Computed values

r²SCAN+rVV10 predicts that NbS$_{2}$Cl$_{2}$ [C2/m, no. 12] (temperature: 300) has a share of the heat-carrying phonons' scattering that is by four-phonon collisions at 300 K by the Boltzmann equation in r2SCAN of 5 % and a free path beyond which half of the heat is carried at 300 K by the Boltzmann equation in r2SCAN of 55.1 nm.

r²SCAN+rVV10 predicts that La$_{2}$CaGeCl$_{4}$ [R$\bar{3}$m, no. 166] has a density of 3.78 g/cm³, an energy above competing phases of 31 meV/atom and a cohesive energy of 4.78 eV/atom.

PBEsol predicts that NaSi2BO6 [P43] has a static permittivity of 6.3.

r²SCAN, for the best-conducting or the mean polarisation predicts that SnCu$_{4}$Sc [F$\bar{4}$3m, no. 216] (remark: above a zero of ε1 at 0.73 eV that is too damped to count) has an energy of the lowest plasmon for the best-conducting or the mean polarisation of 14.08 eV.

r2SCAN predicts that Al$_{2}$Pt$_{3}$Sr [P6/mmm, no. 191] has a lowest optical vibration at Γ of 51 cm⁻¹ and a highest vibration at Γ, without the longitudinal shift of 374 cm⁻¹.

G0W0 with the Bethe-Salpeter equation (from r²SCAN) gives Ca$_{4}$F$_{7}$ [Immm, no. 71] a calculated optical gap by G0W0 and the Bethe-Salpeter equation of 1.73 eV, an energy of the lowest direct exciton by G0W0 and the Bethe-Salpeter equation of 1.73 eV and a calculated binding energy of the exciton that the optical gap counts of 1.03 eV.

r²SCAN+rVV10 gives AgRbBr$_{2}$ [Cmcm, no. 63] an energy of formation of -1.19 eV per atom.

r2SCAN predicts that Ga$_{4}$Na [I4/mmm, no. 139] (wavelength: 221, thickness: 10) has a least plasma energy over polarisations of 2.91 eV, a ratio of the second-greatest to the greatest of the three principal plasma energies of 1, a reflectance at 221 nm of 73 %, a plasmonic quality −ε1/ε2 at 221 nm of 1.94, a lightness L* of 82 and a redness a* of 1.

r2SCAN predicts that thallium(I) orthovanadate [Imm2, no. 44] has a density of 7.68 g/cm³, an energy above competing phases of -35 meV/atom and a cohesive energy of 4.46 eV/atom.

r²SCAN+rVV10 gives NbCsB$_{2}$O$_{6}$ [Pmn2$_{1}$, no. 31] a lowest optical vibration of 17 cm⁻¹, a highest vibration at Γ, with the longitudinal shift of 1527 cm⁻¹, a total width of the hyperbolic ranges of 723 cm⁻¹ and a lowest polar vibration of 43 cm⁻¹.

isotropic Eliashberg theory in PBEsol predicts that NbPbS$_{2}$ [P6$_{3}$/mmc, no. 194] has a superconducting temperature by isotropic Eliashberg theory of 0.0 K.

r2SCAN predicts that ordered NaMg$_{0.5}$Cd$_{0.5}$F$_{3}$ [R3, no. 146] has a volume of 12.9 Å³ per atom.

r2SCAN predicts that Au5Cd [P3112] (no spin) has an energy of formation of -0.10 eV per atom.

phonons alone in PBEsol, at 300 K gives BiAuBaLiP [P4/nmm, no. 129] a mean free path of electrons at 300 K of 10.6 nm.

PBEsol predicts that copper(II) sulphide [P$\bar{6}$m2, no. 187] has an energy of formation of -0.23 eV per atom. As measured, CuS (P63/mmc) has a formation enthalpy of -53.1 kJ/mol (298 K).

r²SCAN+rVV10 gives PbS$_{3}$ [P$\bar{4}$2$_{1}$m, no. 113] a lowest optical vibration of -65 cm⁻¹ and a highest vibration at Γ, with the longitudinal shift of 455 cm⁻¹.

PBEsol predicts that SnIrTh [P$\bar{6}$2m, no. 189] has a net moment of 0.00 μB per atom.

r2SCAN gives GaRb$_{3}$Te$_{3}$ [P6$_{3}$/m, no. 176] a calculated least direct gap of 2.30 eV.

r2SCAN predicts that zircon-type samarium orthovanadate (remark: without LO-TO splitting) has a top optical phonon of 906 cm⁻¹. Measurements on it find a highest zone-centre phonon of 877 cm⁻¹ (Raman).

HSE06 gives K$_{3}$Na$_{3}$NO$_{2}$Br$_{5}$ [P$\bar{1}$, no. 2] a calculated band gap of 4.53 eV.

anisotropic Eliashberg theory in PBEsol predicts that InSc$_{3}$O [Pm$\bar{3}$m, no. 221] has a superconducting temperature by anisotropic Eliashberg theory of 0.0 K.

time-dependent LDA gives BeOs$_{5}$W$_{2}$B$_{2}$ [P4/mbm, no. 127] a main peak of electron energy loss by TDDFT of 28.5 eV.

r2SCAN predicts that Ta2RuB2 [P4/mbm] has a density of 13.68 g/cm³, an energy above competing phases of 38 meV/atom, a cohesive energy of 7.64 eV/atom and a states at Fermi level of 0.35 per eV per atom.

r2SCAN gives PbTl$_{2}$Ca [P3$_{1}$21, no. 152] a share of sunlight that a flat surface absorbs of 17 %, a plasmonic quality −ε1/ε2 at 532 nm of 1.87, a reflectance at 532 nm of 80 %, a transmittance of daylight through a film 10 nm thick of 29 %, a contrast of the reflectance between polarisations at 532 nm of 1 points and a ratio of the second-greatest to the greatest of the three principal plasma energies of 0.90.

r2SCAN predicts that LaKO$_{2}$ [R$\bar{3}$m, no. 166] has a hole mass in the heaviest direction of 8.85 mₑ, a holes' distance to the next band at their edge of 0.02 eV, an electrons' least distance to the next band, among the states near their edge of 1.41 eV and a holes' least distance to the next band, among the states near their edge of 0.00 eV.

derived from HSE06 and from r²SCAN's bands fitted to HSE06's (with spin-orbit coupling) gives Be3PdS4 [P42/mmc] (temperature: 300, bands: hse06, carriers: holes, doping: 19) a calculated band gap with spin-orbit coupling of 2.77 eV.

r2SCAN gives PtLi$_{2}$H$_{2}$ [I4/mmm, no. 139] a resistivity at 300 K of a square wire 8 nm wide in r2SCAN of 15.7 μΩ cm.

r2SCAN predicts that ordered CsK$_{0.5}$Li$_{1.5}$Sb [R3m, no. 160] has a calculated band gap of 1.47 eV.

r2SCAN gives LiHfSiAs [P4/nmm] a density of 7.32 g/cm³, an energy above competing phases of 18 meV/atom, a cohesive energy of 4.68 eV/atom and a states at Fermi level of 0.16 per eV per atom.

r2SCAN gives Mg$_{2}$BaS$_{3}$ [Cc, no. 9] a volume of 25.6 Å³ per atom.

r²SCAN's bands with HSE06's correction to the gap (without spin-orbit coupling) predicts that ordered AuBr$_{0.5}$Cl$_{0.5}$ [P4$_{2}$cm, no. 101] (temperature: 300, doping: 19) has a calculated band gap of the bands used, negative for an overlap of 2.69 eV.

r2SCAN predicts that RbB3O5 [P41] has a volume of 14.3 Å³ per atom. Experiment gives RbB3O5 (P212121) a volume of 12.39 Å³/atom (diffraction).